According to DFT-PBEsol, W substituting for Ta (site 2 of 2) in ScAlTa2O8 (Imm2) (1 in 6) has a substitutional energy of 3.16 eV.
At the DFT (LDA) level, the (11-20) surface of NiZnGaBi (P3m1) (8.1 Å film) shows a work function of 4.51 eV.
At the DFT-PBE level, a neutral tellurium vacancy (next to 3 Bi and 3 Ge) in a sheet of GeBiSbTe4 (vs. pure elements, 28 atoms/cell) (remark: doubtful: it includes the strain energy of another functional's geometry) shows a defect formation enthalpy ΔH_f of 1.18 eV.
At the DFT-HSE06 level, a neutral sulfur-on-tungsten antisite in ordered W0.5Mo0.5SSe (P3m1, trigonal) (24-atom supercell) (remark: doubtful: the step to a band edge, which was taken from another method's bands, may not hold here) shows a calculated occupied-unoccupied gap of 0.000 eV.
According to DFT-PBE, the (11-20) surface of AuFeSe2 (R3m) (8.2 Å film) (remark: doubtful: the cells may differ in a second way, such as a distortion that only some of them made, so their differences needn't come from the stated change) has an avg. NN distance r_NN of 2.389 Å, a film thickness measured between the outermost atomic centers of 5.710 Å and a minimum distance between any two atoms of 2.284 Å.
At the DFT-PBEsol level, the (001) surface of FeB (Pnma) (7.9 Å film) shows a work function of 4.85 eV. In experiments on FeB (Pnma), the work function is 3.6 eV.
According to DFT-PBEsol, a (110)-oriented surface of yttrium aluminum silicide YAlSi (Cmcm, orthorhombic) (14.8 Å thin film) has an avg. NN distance r_NN of 2.706 Å, a film thickness measured between the outermost atomic centers of 14.08 Å and a minimum distance between any two atoms of 2.600 Å.
According to optB88-vdW, a neutral selenium-on-sulfur antisite in TaMoSSe3 (P3m1, trigonal) (vs. pure elements, 24 atoms/cell) (remark: doubtful: it includes the strain energy of another functional's geometry) has a defect formation enthalpy ΔH_f of 0.86 eV.
According to DFT-r2SCAN, a (111)-oriented surface of rubidium osmium bromide Rb2OsBr6 (Fm-3m, cubic) (11.9 Å thin film) has a work function of 5.09 eV.
According to optB88-vdW, a (100)-oriented surface of strontium titanium tin oxide Sr2TiSnO6 (P4/mbm, tetragonal) (8.5 Å thin film) (remark: doubtful: it includes the strain energy of another functional's geometry) has a surface energy σ of 1.37 J m-2.
At the DFT-r2SCAN level, otavite (CdCO3) (R-3c) shows a volume of 11.6 Å^3/atom. In the lab, it shows a volume of 11.39 Å³/atom (diffraction).
At the DFT (LDA) level, a lead substitutional on germanium (next to 4 Si) in ordered Si0.5Ge0.5 (P-3m1, trigonal) (site fraction 1/16) shows a calculated largest energy gap near the Fermi level of 0.223 eV and a calculated occupied-unoccupied gap of 0.223 eV. In the lab, Si0.5Ge0.5 (alloy, amorphous) shows an optical gap of 1.45 eV (film, hydrogenated a-Si,Ge:H, about 50 at.% Ge, glow discharge, Tauc plot).
According to DFT-r2SCAN, ordered GaAlSi0.5Ge0.5O5 (P1, triclinic) has a mixing enthalpy with respect to Pc GaAlGeO5 and Pc GaAlSiO5 of 1.742 meV per atom.
According to rSCAN, a (0001)-oriented surface of platinum silicide Pt2Si3 (P63/mmc, hexagonal) (18.2 Å thin film) has a DOS near E_F (about ±0.2 eV) of 0.295 states/eV per atom.
At the PBE+D3(BJ) level, a neutral Mo vacancy in MoTaS4 (P-6m2) (24-atom cell, from the pure elements) shows a defect formation enthalpy ΔH_f of 6.85 eV.
At the HSE03 level, Ga5AlN3As3 (Pm, monoclinic) shows a calculated band gap of 0.00 eV.